PBE+D3(BJ) predicts that orthorhombic GeF2 (space group Pnma, no. 62) has a lattice constant a of 8.424 Å, a lattice constant b of 5.349 Å, a lattice constant c of 4.360 Å, a density of 3.740 g/cm³, a mean distance to the nearest neighbour of 1.903 Å and a shortest distance from Ge to its first shell of neighbours of 1.855 Å. In experiments on GeF2 (orthorhombic, P212121), the density is 3.64 g/cm³ (298 K).
GGA-PBE predicts that rock-salt TiN (ε = +1.5% along [110], all other strain components zero) has a density of states within about 0.2 eV of the Fermi level of 0.435 states/eV per atom, a mean Fermi velocity of 6.866 10⁵ m/s, an energy relative to the unstrained cell of 2.977 meV/atom and a uniaxial stress, positive in tension of 7.508 GPa.
GGA-PBEsol predicts that tetragonal Sr2ZnN2 (space group I4/mmm, no. 139) has a volume of 18.6 Å³ per atom. Measurements on Sr2ZnN2 (I4/mmm) find a volume of 19.24 Å³/atom (diffraction).
PET-MAD-S 1.6 (machine-learned potential) predicts that monoclinic Hf3Zr3N4O6 (space group Cm, no. 8) (uniaxially strained by +1% along [010]) has a volume of 14.2 Å³ per atom.
DFT-LDA predicts that tetragonal Cd3S2Se (space group I4/mmm, no. 139) has a formation energy of -0.54 eV per atom.
GGA-PBE predicts that monoclinic KBiTi2O6 (space group C2/m, no. 12) has a volume of 16.7 Å³ per atom.
PET-OMat-S (machine-learned potential) gives tetragonal NiAuSi4 (space group P4/mmm, no. 123) (remark: without LO-TO splitting) a highest zone-center phonon frequency of 326 cm⁻¹.
GGA-PBEsol gives trigonal CsRbCl2 (space group P-3m1, no. 164) (remark: without LO-TO splitting) a highest zone-center phonon frequency of 144 cm⁻¹.
GGA-PBE gives rhombohedral Mo2N (space group R-3m, no. 166) ((0001) biaxial strain, ε = -1.5%) a density of states within about 0.2 eV of the Fermi level of 0.564 states/eV per atom, a mean Fermi velocity of 4.030 10⁵ m/s, an energy relative to the unstrained cell of 9.180 meV/atom and a mean in-plane stress, positive in tension of -8.185 GPa.
GGA-PBE gives tetragonal Sr2HfRuO6 (space group P4/mmm, no. 123) a lattice constant a of 5.722 Å, a lattice constant c of 4.057 Å, a density of 6.886 g/cm³, a mean distance to the nearest neighbour of 2.176 Å, a shortest distance from Ru to its first shell of neighbours of 1.991 Å and a longest distance from Ru to its first shell of neighbours of 2.028 Å.
GGA-PBEsol gives trigonal Cu2CdSnO4 (space group P-3m1, no. 164) (at 16 GPa) (remark: doubtful) a net magnetic moment of 0.06 μB per atom.
revPBE predicts that SrTiO3 (space group P63/mmc) has a volume of 12.9 Å³ per atom. Experiment gives SrTiO3 (Pm-3m) a volume of 11.85 Å³/atom (diffraction).